Simulation summary

We ran SevenNet-l3i5+D3(BJ) (machine-learned potential) on PbSnBr6 (P312) and found that its volume is 34.7 Å3/atom.

We ran r2SCAN meta-GGA on Pb2SSe (P4/mmm, #123) (+2.4% biaxial strain parallel to (110)) and found that its volume is 29.3 Å3/atom.

When TiZrSn2O6 (Pmm2, #25) is calculated with r2SCAN meta-GGA, the volume is 13.8 Å3/atom.

Experiment gives Al (Fm-3m) a volume of 16.41 Å³/atom (diffraction). We ran TPSS on Al and found that its volume is 16.1 Å3/atom.

We ran PET-OMat-S (machine-learned potential) on AgCo2 (P-3m1) and found that its volume is 13.3 Å3/atom.

In the lab, unstrained CrLaGe3 (P63/mmc) shows a volume of 19.20 Å³/atom (295 K, diffraction). We ran r2SCAN+rVV10 on CrLaGe3 (P63/mmc, #194) (-1% biaxial strain parallel to (0001)) (remark: doubtful) and found that its volume is 19.0 Å3/atom.

We ran DFT (PBE) on HgCd2S2Se (P3m1, #156) (-0.8% biaxial strain parallel to (0001)) and found that its volume is 27.2 Å3/atom.

We ran DFT (PBE) on Cu2InAlO4 (C2/m) (-1% uniaxial strain along [100]) and found that its volume is 12.3 Å3/atom.

When InAl3P2As2 (Pmm2) (+1.5% biaxial strain in the (010) plane) is calculated with MACE-MPA-0 (machine-learned potential), the volume is 23.8 Å3/atom.

When Cd7Si (P4/mmm, #123) (uniaxial strain ∥ [001]: -0.5%) is calculated with DFT (PBEsol), the volume is 20.4 Å3/atom.

When Ag6SiCrO8 (R3, #146) is calculated with DFT (PBE), the volume is 15.2 Å3/atom.

We ran DFT (PBE) on TiHfSi4 (Amm2, #38) (-2.4% biaxial strain parallel to (010)) and found that its volume is 14.9 Å3/atom.

We ran DFT (PBEsol) on VPtSi (P63/mmc, #194) (-0.75% biaxial strain parallel to (0001)) and found that its volume is 13.4 Å3/atom.

When PbSc3C (Pm-3m, #221) is calculated with DFT (PBE), the volume is 19.0 Å3/atom.

When CuAu-type GaInAs2 (uniaxial strain ∥ [110]: +3%) is calculated with PET-MAD-S 1.6 (machine-learned potential), the volume is 25.8 Å3/atom.

When NaCd4P3 (R-3m) is calculated with DFT (PBEsol), the volume is 22.1 Å3/atom.

Experimentally, K3Sb (P63/mmc) at ambient pressure has a volume of 42.02 Å³/atom (diffraction). We ran PET-OMAD-S (machine-learned potential) on K3Sb (P63/mmc, #194) (pressurized to 4 GPa) and found that its volume is 33.7 Å3/atom.

When MnK6O4 (P63mc, #186) (FM) is calculated with DFT (PBEsol), the volume is 18.3 Å3/atom.

When ZnHgSe2 (P3m1, #156) is calculated with SevenNet-0 (machine-learned potential), the volume is 27.1 Å3/atom.

We ran PET-OMat-S (machine-learned potential) on Al2InSc3N6 (C2, #5) and found that its volume is 10.8 Å3/atom.

Experimentally, LaSe (Fm-3m) has a volume of 27.65 Å³/atom (diffraction). We ran DFT (PBEsol) on rocksalt LaSe (Fm-3m, #225) and found that its volume is 27.3 Å3/atom.

As measured, unstrained Ru2Mg3 (P4132) has a volume of 16.68 Å³/atom (293 K, diffraction). When Ru2Mg3 (P4132, #213) (+0.5% biaxial strain parallel to (001)) is calculated with DFT (PBE), the volume is 16.9 Å3/atom.

When CuAu-ordered GaAlAs2 (P-4m2) (-1% uniaxial strain along [001]) is calculated with DFT-LDA, the volume is 22.2 Å3/atom.

When Hg2CdS3 (Cm, #8) (-1% biaxial strain parallel to (100)) is calculated with PBEsol+D3(BJ), the volume is 24.0 Å3/atom.